First-principles data

Rb2MnF5 (space group P4/mmm, tetragonal) by r2SCAN -> largest spin moment on one atom 3.409 μB; vs expt.: ordered moment = 3.3 μB (for Mn, neutron powder diffraction)
dinickel silicide (010) surface (space group Pmmn, orthorhombic), 9.4 Å thin film by rev-vdW-DF2 -> density of states within about 0.2 eV of the Fermi level 0.640 states/eV per atom
Hf5NbRu6 (space group Immm, orthorhombic) by HSE06 -> density of states within about 0.4 eV of the Fermi level 0.317 states/eV per atom
BaMg2Au (space group R3m), Cd substituting for Au, 1 in 8 by PBEsol -> density of states within about 0.4 eV of the Fermi level 0.716 states/eV per atom